Crystal, Space group, Case, Method, Remark, Result, lab value
Sr2ScSbO6, Fm-3m, -, DFT-LDA, -, atomic volume 13 A^3/atom, -
BaAl2ZrO6, P-3m1, using the PbAl2ZrO6 cell parameters, HSE06 hybrid DFT, -, calculated Eg (direct) 3.873 eV, -
Ba2SrMn2O8, R-3m, "(0001)-plane biaxial strain: +1.5%, cell clamped out of plane", HSE06 hybrid DFT, -, nearest-neighbor distance averaged over all atoms 1.881 Å; d_min(Ba–first shell) 2.521 Å; maximum first-shell Ba–neighbour separation r_max 2.956 Å, -
Hf2Mn3Fe, R-3m, +1% uniaxial strain along [0001], HSE06 hybrid DFT, -, calculated E_gap 0.0 eV, -
Pb3Zn3Te5Se, Cm, -, r²SCAN+rVV10, -, atomic volume 33 A^3/atom, -
Sc2ZrTiIn2, P-3m1, -, LDA (VWN), -, calculated E_gap 0.0 eV, -
LuZrSbO6, P312, -, vdW-DF2, -, ΔHf -2.9 eV per atom, -
SrAgF4, I4/mcm, on the lattice of CaAgF4, r2SCAN meta-GGA, -, lowest optical phonon frequency at Γ (imaginary shown as negative) 73.85 cm-1, -
MgZnSSe, Pmm2, -, r2SCAN meta-GGA, -, lattice constant a 3.982 Å; lattice parameter b 4.016 Å; c lattice constant 5.678 Å; crystal density 3.671 g cm⁻³; nearest-neighbor distance averaged over all atoms 2.412 Å; d_min(Zn–first shell) 2.374 Å, -
LaNiSn, P63/mmc, -, DFT (PBEsol), -, calculated E_gap 0.0 eV, "LaNiSn (Pnma): band gap = 0 eV (a metal, no gap)"
POFCl2, P21/c, at 2 GPa, vdW-DF2, -, calculated E_gap 5.4 eV, -
Li2MgZrSe4, P2/m, -, HLE16, doubtful, electron effective mass m* 0.64 m_0, -
AuInGa2, P4/mmm, -, r2SCAN meta-GGA, -, ΔHf 0.0 eV per atom, -
Ca4H5F3, P-43m, -, DFT (PBEsol), -, direction-averaged hole mass mh (harmonic mean) 1.352 m_0; Voigt–Reuss–Hill shear modulus 36.85 GPa; Hill Young's modulus EH 91.82 GPa; frequency of the highest optical mode at Γ in the computed cell 1020 cm-1; excess enthalpy over a mechanical mixture of Fm-3m CaF2 and Fm-3m CaH2 3.906 meV per atom; polycrystalline Poisson's ratio ν (Hill average) 0.246, -
Ag2ZnSiSe4, Pc, -, DFT (PBEsol), doubtful, "average ε∞ 8.432; n_avg (long-wavelength limit, mean over directions) 2.904", -
In2O3, P31c, -, DFT (PBEsol), -, calculated Eg (direct) 0.180 eV, "In2O3 (cubic bixbyite, Ia-3): band gap = 2.7 eV (single crystal, photoemission)"
Zn4Sn3GeN8, P1, under an applied pressure of 5 GPa, PET-OMat-S+D3(BJ) (machine-learned potential), -, atomic volume 13 A^3/atom, -
rock-salt strontium monoxide, -, -, r²SCAN+D3(BJ), -, calculated E_gap 3.8 eV, band gap = 6.0 eV
CuAlS2, P63/mmc, +1.2% uniaxial strain along [11-20], DFT (PBEsol), -, atomic volume 18 A^3/atom, unstrained CuAlS2 (I-42d): volume = 18.38 Å³/atom (diffraction)
HfSiO4 (hafnium(IV) silicate), P6_3mc, -, HSE06 hybrid DFT, -, crystal density 3.265 g cm⁻³; nearest-neighbor distance averaged over all atoms 1.670 Å; lattice constant a 5.800 Å; c lattice constant 9.448 Å; avg. NN distance at the Hf site (4 neighbors) 1.931 Å, "HfSiO4 (tetragonal, I41/amd): density = 7 g/cm³ (298 K)"
Sc2GaN3, Immm, (001) in-plane biaxial strain of -1.2%, rev-vdW-DF2, -, calculated Eg (direct) 1.526 eV, -
orthorhombic copper germanium selenide, -, "(010)-plane biaxial strain: +1%, cell clamped out of plane", r2SCAN meta-GGA, without LO-TO splitting, highest optical phonon frequency at Γ 264 cm-1, -
RbLiGeF6, P312, -, PET-MAD-S 1.6 (machine-learned potential), -, atomic volume 15 A^3/atom, -
Hf4AlSiC2, P-6m2, -, DFT (PBEsol), -, bulk modulus K 156 GPa, -
NaGdSe2, R-3m, (0001) in-plane biaxial strain of -0.8%, PET-OMat-S (machine-learned potential), without LO-TO splitting, highest optical phonon frequency at Γ 182 cm-1, -
YHfZn4, P4/mmm, -, HSE06 hybrid DFT, -, density of states within about 0.2 eV of the Fermi energy 0.450 states/eV per atom, -
BSi2As, I-42d, (100) in-plane biaxial strain of +0.5%, SOGGA, without LO-TO splitting, highest optical phonon frequency at Γ 748 cm-1, -
K2CuIrH6, P-3m1, -, LDA+SOC, -, atomic volume 13 A^3/atom, -
Ca2AlNbO6, I4/m, using the Sr2AlNbO6 cell parameters, SevenNet-l3i5 (machine-learned potential), without LO-TO splitting, highest optical phonon frequency at Γ 768 cm-1, -
RhNiP, P4/nmm, -, revTPSS, -, density of states within about 0.2 eV of the Fermi energy 0.129 states/eV per atom, -
MgV2S4, C2/m, -, rev-vdW-DF2, -, density of states within about 0.2 eV of the Fermi energy 0.553 states/eV per atom, -
CsRbCd2Bi2, P4mm, -, MACE-MPA-0 (machine-learned potential), -, c44 5.72 GPa; polycrystalline Poisson's ratio ν (Hill average) 0.285; aggregate compressional wave velocity VP 2.018 km s⁻¹; transverse elastic wave velocity in the polycrystal 1.107 km s⁻¹; θD from the mean sound velocity 108.0 K, -